DFT results

tetragonal ZrTaNb2Ge2 [P4mm, No. 99]
functional: HSE
volume: 17.7 Å³ per atom

trigonal Ga3AlN3As [P3m1, No. 156]
functional: r²SCAN
volume: 13.7 Å³ per atom

monoclinic Ta4GeP3 [C2, No. 5]
functional: r²SCAN
volume: 16.2 Å³ per atom

Zr4N [Cmmm]
functional: MS-PBEl
volume: 19.6 Å³ per atom

tetragonal CoCu5 [P4/mmm, No. 123], +1.5% uniaxial strain along [001]
functional: PET-OMat-S (machine-learned potential)
volume: 11.7 Å³ per atom

tetragonal ordered PdIn0.5Al0.5 [P4/mmm, No. 123]
functional: GGA-PBEsol
volume: 15.6 Å³ per atom

monoclinic NaCdClBr2 [P21/m, No. 11]
functional: r²SCAN
volume: 28.1 Å³ per atom

Ir5Al4Ge [P4/mmm], +1% uniaxial strain along [110]
functional: GGA-PBEsol
volume: 13.6 Å³ per atom

Cu2NiI4 [I-42m]
functional: MACE-MPA-0 (machine-learned potential)
volume: 31.5 Å³ per atom

HfNiSi [P4/nmm]
functional: r²SCAN
volume: 14.6 Å³ per atom

zinc-blende CdS [F-43m]
functional: vdW-DF2
volume: 28.0 Å³ per atom
expt.: volume = 24.81 Å³/atom (diffraction)

trigonal Pb2SiGe2C [P3m1, No. 156]
functional: MS-PBEl
volume: 24.0 Å³ per atom

NbNi2 [Fd-3m]
functional: HSE
volume: 12.6 Å³ per atom

1T-PdSe2, at 10 GPa
functional: PET-MAD-S 1.6 (machine-learned potential)
volume: 17.9 Å³ per atom
expt.: PdSe2 (Pbca) at ambient pressure: volume = 21.20 Å³/atom (diffraction)

B2AsP [Cm]
functional: HSE
volume: 12.5 Å³ per atom

monoclinic Sn5GeSi3C3 [Cm, No. 8]
functional: r²SCAN
volume: 20.5 Å³ per atom

LaNi4Sn [Cmmm]
functional: HSE12
volume: 15.8 Å³ per atom

rhombohedral ordered Ga0.5Al0.5N [R-3m, No. 166], at 3 GPa
functional: GGA-PBEsol
volume: 8.7 Å³ per atom

monoclinic Eu4PtPd [C2/m, No. 12]
functional: r²SCAN
volume: 34.7 Å³ per atom

tetragonal Rb2KTcO4 [I-4, No. 82]
functional: optB88-vdW
volume: 20.0 Å³ per atom

Al2PSb [Pmc21], +1.2% uniaxial strain along [001]
functional: LDA
volume: 24.3 Å³ per atom

cubic MnFe2Si [Fm-3m, No. 225], -1.6% biaxial strain in the (110) plane
functional: r²SCAN
volume: 10.5 Å³ per atom
expt.: unstrained MnFe2Si (Fm-3m): volume = 10.92 Å³/atom (diffraction)

orthorhombic Hf2Pd3Pt3 [Fmmm, No. 69]
functional: GGA-PBEsol
volume: 15.6 Å³ per atom

tetragonal LaAu5 [P4/mmm, No. 123]
functional: GGA-PBEsol
volume: 19.8 Å³ per atom